DFT results

With r2SCAN, we obtain for CsVNF3 [R3m] a volume of 52.6 Å^3/atom.
Calculations on tetragonal YC2 [I4/mmm, No. 139] with PBE yield a volume of 14.0 Å^3/atom. In the lab, it shows a volume of 13.95 Å³/atom (diffraction).
With r²SCAN+rVV10, we obtain for CrSnO2F [P4mm] a volume of 12.3 Å^3/atom.
Calculations on NiAs-type MgS [P63/mmc, No. 194] with r2SCAN yield a volume of 17.7 Å^3/atom. In the lab, MgS (Fm-3m) shows a volume of 17.61 Å³/atom (diffraction).
Calculations on Na3AuO [Pm-3m] with r²SCAN+rVV10 yield a volume of 18.4 Å^3/atom.
With HSE06, we obtain for ZnSiN2 [Pmc21, No. 26] a volume of 10.3 Å^3/atom.
Calculations on ScMo2B4 [Immm, No. 71] with PBEsol yield a volume of 9.8 Å^3/atom.
With HSE06+D3, we obtain for TlSbTe2 [R-3m] a volume of 31.5 Å^3/atom. In experiments on it, the volume is 32.93 Å³/atom (diffraction).
Calculations on InSbTe2 [P4/mmm, No. 123] with r2SCAN yield a volume of 30.9 Å^3/atom.
With r²SCAN+rVV10, we obtain for Ga2S3 [C2, No. 5] a volume of 21.6 Å^3/atom. Experimentally, Ga2S3 (Cc) has a volume of 21.34 Å³/atom (294 K, diffraction).
With PBEsol, we obtain for Li12Zn3Al3Sn2 [Imm2, No. 44] a volume of 15.7 Å^3/atom.
Calculations on Na2ThSb2 [P-3m1, No. 164] with r²SCAN+rVV10 yield a volume of 31.3 Å^3/atom.
Calculations on Rb3Cu3As2 [R-3m, No. 166] with r²SCAN+rVV10 yield a volume of 26.3 Å^3/atom.
With r2SCAN, we obtain for Zr2ReIn [P4/mmm] a volume of 19.7 Å^3/atom.
Calculations on NaSbS2 [P2/c, No. 13] with r2SCAN yield a volume of 23.8 Å^3/atom. As measured, NaSbS2 (P-1) has a volume of 23.95 Å³/atom (diffraction).
Calculations on C15b Laves phase CaMgNi4 with r2SCAN yield a volume of 14.0 Å^3/atom.
Calculations on TiNbN2 [R-3m, No. 166] with r2SCAN yield a volume of 10.1 Å^3/atom.
Calculations on KYI3 [P6322, No. 182] with r²SCAN+rVV10 yield a volume of 43.8 Å^3/atom.
With r2SCAN, we obtain for Li2AlGe3 [P-4m2, No. 115] a volume of 18.5 Å^3/atom.
With r2SCAN, we obtain for Mg2FeRuB2 [F222, No. 22] a volume of 12.4 Å^3/atom.
Calculations on YZrSb [P4/nmm, No. 129] with r²SCAN+rVV10 yield a volume of 25.3 Å^3/atom.
Calculations on K2Pd(CN)4 [I41/amd] with HSE06 yield a volume of 19.5 Å^3/atom. In experiments on K2Pd(CN)4 (P21/c), the volume is 20.44 Å³/atom (diffraction).
With r²SCAN+rVV10, we obtain for SrPtN [P42/mmc, No. 131] a volume of 18.5 Å^3/atom.
Calculations on CuZnGeSi2As5 [Cm, No. 8] with HSE06 yield a volume of 21.5 Å^3/atom.
Calculations on CaRhSi [Pnma, No. 62] with r2SCAN yield a volume of 17.9 Å^3/atom.
With r²SCAN+rVV10, we obtain for HgIn2Te4 [I-42m, No. 121] a volume of 35.0 Å^3/atom. Measurements on HgIn2Te4 (I-4) find a volume of 33.81 Å³/atom (diffraction).
With r²SCAN+rVV10, we obtain for Li4CoH4 [I4/m, No. 87] a volume of 8.1 Å^3/atom.
Calculations on LiMgVO4 [Imma, No. 74] (NM calculation) with r2SCAN yield a volume of 10.0 Å^3/atom. In the lab, LiMgVO4 (Cmcm) shows a volume of 10.80 Å³/atom (293 K, diffraction).
With r2SCAN, we obtain for ReGa2Ge [P42/mnm, No. 136] a volume of 18.3 Å^3/atom.
With r2SCAN, we obtain for HfSb [P63/mmc, No. 194] a volume of 24.8 Å^3/atom.
With r²SCAN+rVV10, we obtain for Ca5InSb2 [I4/mcm, No. 140] a volume of 29.9 Å^3/atom.
With r2SCAN, we obtain for SrPd3Cu2 [P6/mmm, No. 191] a volume of 17.4 Å^3/atom.